When TiNbV (1 1 0) [P4/nmm, tetragonal] (8.9 Å film) is calculated with r2SCAN+rVV10, the density of electronic states g(E) within roughly 0.2 eV on either side of the Fermi level is 1.387 states/eV per atom.
When RaMgPH [P3m1, trigonal] is calculated with SOGGA, the cell volume per atom is 21.4 Å³/atom.
When a neutral As vacancy (site 1 of 2) in Al6P3As2Sb [Cm] (36-atom cell) is calculated with BLYP, the theoretical largest gap near EF is 0.267 eV and the theoretical HOMO-LUMO energy gap ΔEHL is 0.000 eV.
When Cu3Au-type TaIr3 is calculated with PBEsol, the cell volume per atom is 14.6 Å³/atom. When TaIr3 (Pm-3m) is measured, the volume is 14.70 Å³/atom (diffraction).
When a Cd substitutional on In (CdIn) in Ag2In2S3Se [C2, monoclinic] (1 in 12) is calculated with mTASK, the theoretical largest gap near EF is 1.576 eV and the theoretical HOMO-LUMO energy gap ΔEHL is 0.000 eV.
When lead monosulfide (0 1 0) [P21/m, monoclinic] (4.0 Å film) is calculated with WC (remark: doubtful: it includes the strain energy of another functional's geometry), the surface energy per unit area is 0.23 J m-2.
When Ca2Rh4AlSi3 [C222, orthorhombic] is calculated with r2SCAN+SOC, the density of electronic states g(E) within roughly 0.4 eV on either side of the Fermi level is 0.421 states/eV per atom.
When Cr2CoC [Pnma, orthorhombic] is calculated with r2SCAN, the theoretical band gap is 0.00 eV.
When Hf4RhPd3 [Pm] is calculated with r2SCAN, the density of electronic states g(E) within roughly 0.4 eV on either side of the Fermi level is 0.711 states/eV per atom.
When the (010) surface of Tl2Cu2HfS4 [C2/m] (7.4 Å film) is calculated with N12, the ionisation energy is 4.85 eV.
When a neutral missing S atom (VS) (site 6 of 10) in Ta3NbMoS10 [R3m, rhombohedral] (45-atom cell) is calculated with r2SCAN+D3(BJ), the density of electronic states g(E) within roughly 0.4 eV on either side of the Fermi level is 0.473 states/eV per atom.
When the (110) surface of LaAgInGa [F-43m] (7.5 Å film) is calculated with r2SCAN+rVV10 (remark: doubtful), the workfunction is 3.74 eV.